Simulation summary

Formula  Space group  System  Theory  Remark  Result  measured
heazlewoodite-type trinickel diselenide  -  -  PET-OMat-S (machine-learned potential)  -  V/N 15.2 A^3/atom  volume 15.22 Å³/atom (diffraction)
Pt2Ni2GeSi3  Pm  -  PBEsol  -  formation energy -0.61 eV atom⁻¹  -
Mo6IrPt  No. 200  1:1 superlattice  PET-MAD-S 1.6 (machine-learned potential)  -  elastic Debye temperature θ_D 322.5 K  -
Ta4GeSi7  No. 44  -  PBEsol  -  formation energy -0.47 eV atom⁻¹  -
ZrTi  P-3m1  2 + 2 superlattice  AM05  -  average DOS within approximately ±0.4 eV of the Fermi level 1.181 states/eV per atom  -
Co2Ni2Si3Ge  No. 6  1:1 superlattice  PBE  -  formation energy -0.45 eV atom⁻¹  -
Mg3SbAs  P2/m  1 + 1 superlattice  PBEsol  -  V/N 23.5 A^3/atom  -
NbCr2RuN2  P4mm  -  r²SCAN  doubtful: it includes the strain energy of another functional's geometry  formation energy -0.26 eV atom⁻¹  -
bismuth(III) telluride  -  sheet, parallel-stacked bilayer, Te on top of Bi  HSE06  -  computed smallest valence-to-conduction band gap at the same k-point 1.086 eV  -
cubic barium tin oxide  No. 221  -  PBE  -  cell length a 4.174 Å; density 6.940 g/cc; average nearest-neighbor distance 2.260 Å; average bond length from Ba to its 12 closest atoms 2.952 Å  a = 4.115 Å (cubic perovskite), density 7.24 g/cm³ (cubic, 298 K)
Zn4SeSTe2  P3m1  2 + 2 superlattice  HSE03  -  computed band-gap energy 1.10 eV  -
Cd3ZnTeSSe2  No. 6  3:3 superlattice  PBEsol  -  density 5.544 g/cc; cell length a 6.933 Å; unit cell dimension b 4.242 Å; c-axis length 22.00 Å; angle β between the conventional lattice vectors a and c 90.01 deg; average bond length from S to its 4 closest atoms 2.496 Å  -
Fe2CoNiB4  No. 25  1:1 superlattice  PBEsol  -  largest local magnetic moment (spin contribution) 0.720 μ_B  -
InBN2  No. 156  -  PW91  doubtful: the cell is unstable against strain in DFT  elastic stiffness constant C11 -135.5 GPa; elastic stiffness constant C12 465.1 GPa; elastic stiffness constant C13 99.02 GPa; elastic stiffness constant C33 502.3 GPa; elastic stiffness constant C44 43.00 GPa  -
WMo3  No. 123  -  PBE  -  formation energy -0.01 eV atom⁻¹  -
WSSe  No. 187  -  vdW-DF-cx  -  computed band-gap energy 0.84 eV  WSSe (P3m1): optical gap 1.9 eV (film, 1 layer, 0 K, photoluminescence)